Calculated properties

| Formula | Symmetry | System | Functional | Remark | Result | lab value |
|---|---|---|---|---|---|---|
| NbVN2 | P-6 | -1.5% biaxial strain in the (0001) plane | r2SCAN | - | density of states within about 0.4 eV of the Fermi energy 0.126 states/eV per atom; strain-induced change in total energy 11.28 meV/atom; direction-averaged in-plane stress σ_ip (positive for tension) -12.52 GPa | - |
| Ge1 N4 Sn2 | #122 | - | PBE | - | average volume per atom 13.9 Å³/atom | - |
| Hf2 Nb1 O8 Zr1 | #25 | - | SevenNet-l3i5 (machine-learned potential) | - | average volume per atom 11.4 Å³/atom | - |
| N11 Si6 Y3 | #100 | ε_[001] = +1%, uniaxial | mBJ | doubtful | electron band mass 1.01 m_0 | - |
| LaYRu4As4 | C2/m | - | MS2 | - | density of states within about 0.2 eV of the Fermi energy 0.388 states/eV per atom | - |
| ordered GeS0.25Se0.75 | #6 | ε_[100] = +2.4%, uniaxial | LDA | - | strain-induced change in total energy 0.902 meV/atom; uniaxial normal stress (compression negative) 0.668 GPa | - |
| Hf3TiO8 | P-4m2 | on the lattice of Hf3ZrO8 | HSE06 | - | calculated smallest valence-to-conduction band gap at the same k-point 3.816 eV | - |
| Al2 Ga1 In1 O6 | #8 | - | PBE | - | calculated band gap E_g 2.64 eV | - |
| ordered Ga0.5Al0.5N | #123 | -1.6% (001) biaxial strain | PBEsol | - | average volume per atom 8.7 Å³/atom | - |
| O7 Sc2 Ti2 | #227 | - | MACE-MPA-0 (machine-learned potential) | - | min. optical phonon freq. at Γ (imag. as negative) -145.7 cm⁻¹ | - |
| Pt2Mo-type VNi2 | #71 | at p = 3 GPa | LDA (VWN) | - | density of states within about 0.2 eV of the Fermi energy 0.881 states/eV per atom; Fermi-surface average of v_F 3.411 10⁵ m/s | - |
| Al3 As2 Ga3 Sb4 | #25 | - | HSE06@PBE | - | calculated smallest valence-to-conduction band gap at the same k-point 0.941 eV | - |
| ordered NiGe0.25Si0.75 | #146 | -1% (0001) biaxial strain | r2SCAN | - | density of states within about 0.2 eV of the Fermi energy 0.337 states/eV per atom | - |
| C1 Si2 | #156 | - | r2SCAN | - | single-crystal elastic constant C33 402.7 GPa; single-crystal elastic constant C44 72.87 GPa; VRH Poisson's ratio 0.239; Vickers hardness H_V from an empirical formula 14.07 GPa; longitudinal sound velocity v_l (polycrystalline) 9.588 km s⁻¹; isotropic aggregate V_S 5.614 km s⁻¹ | - |
| monoclinic strontium zinc tungstate | - | +1% (001) biaxial strain | PBE | - | calculated band gap E_g 3.05 eV | - |
| Ir2 Pd1 | #139 | - | PBEsol | without LO-TO splitting | maximum zone-center phonon frequency (no LO-TO splitting) 195 cm⁻¹ | - |
| NbZrGe2O8 | P-4m2 | - | optB88-vdW | doubtful | density of states within about 0.4 eV of the Fermi energy 0.172 states/eV per atom | - |
| ordered W0.25Mo0.75Te2 | #25 | - | rev-vdW-DF2 | doubtful | electron band mass 0.49 m_0 | - |
| Ir1 Na4 O6 Ru1 | #5 | - | SevenNet-l3i5 (machine-learned potential) | - | shear modulus (VRH average) 42.65 GPa; VRH-averaged elastic modulus E 110.9 GPa | - |
| Ni2H | R-3m | +1% uniaxial strain along [0001] | BLYP | - | density of states within about 0.2 eV of the Fermi energy 1.150 states/eV per atom; Fermi-surface average of v_F 2.149 10⁵ m/s; spin polarization near E_F -50.03 %; highest spin magnetic moment among all atomic sites 0.191 μB | - |
| Al1 B4 Ga1 Mn4 | #12 | +1.5% biaxial strain in (010), no Poisson relaxation | CHGNet 0.3.0 (machine-learned potential) | - | strain-induced change in total energy 4.478 meV/atom; direction-averaged in-plane stress σ_ip (positive for tension) 4.569 GPa | - |
| Bi2 S1 Te2 | #160 | at p = 3 GPa | LDA | - | calculated band gap E_g 0.35 eV | Bi2 S1 Te2 (R-3m) at ambient pressure: band gap = 0.22 eV (polycrystal, from the Seebeck coefficient against temperature) |
| Mo1 Rh1 | #166 | +1% (0001) biaxial strain | WC | - | density of states within about 0.2 eV of the Fermi energy 0.900 states/eV per atom; Fermi-surface average of v_F 6.006 10⁵ m/s | - |
| ZrPtSi | F-43m | - | LDA | without LO-TO splitting | maximum zone-center phonon frequency (no LO-TO splitting) 269 cm⁻¹ | - |
| Al4 C5 Hf1 Zr1 | #160 | +2% (0001) biaxial strain | r2SCAN | - | cell parameter a 3.394 Å; c 40.57 Å; density 5.386 g/cm³; average nearest-neighbor distance 2.100 Å; shortest Zr–neighbor distance in the first coordination shell 2.386 Å; longest Zr–X distance (X = first-shell neighbor) 2.398 Å | - |
| Ge1 Sb4 Sn1 Te8 | #10 | +1.5% strain along the [100] axis, no transverse cell relaxation | HSE06@PBE | - | calculated smallest valence-to-conduction band gap at the same k-point 0.348 eV | - |
| Cl6 Cs2 Ge1 Hg1 | #38 | ε_[001] = +1.5%, uniaxial | PBEsol | - | density of states within about 0.2 eV of the Fermi energy 0.046 states/eV per atom; strain-induced change in total energy 0.431 meV/atom; uniaxial normal stress (compression negative) 0.308 GPa | - |
| K2 Nb1 O6 Sb1 | #225 | - | SevenNet-l3i5 (machine-learned potential) | - | min. optical phonon freq. at Γ (imag. as negative) 130.6 cm⁻¹ | - |
| MgGe2SnTe5 | P3m1 | -1.5% uniaxial strain along [0001] | rev-vdW-DF2 | - | average volume per atom 28.4 Å³/atom | - |
| gallium(II) sulfide | #186 | +2.25% shear, axes [1-100] and [11-20] | HSE06@PBE | - | calculated smallest valence-to-conduction band gap at the same k-point 2.503 eV | unstrained GaS (P63/mmc): smallest direct gap = 2.92 eV (modulated reflectance at room temperature) |
| O9 Sr3 Ti2 Zr1 | #123 | -1.5% (001) biaxial strain | PBE | - | average volume per atom 12.8 Å³/atom | - |
| cerium hexaboride | #221 | +1% strain along the [111] axis, no transverse cell relaxation | PBE | - | net magnetic moment μ 0.12 Bohr magnetons per atom | - |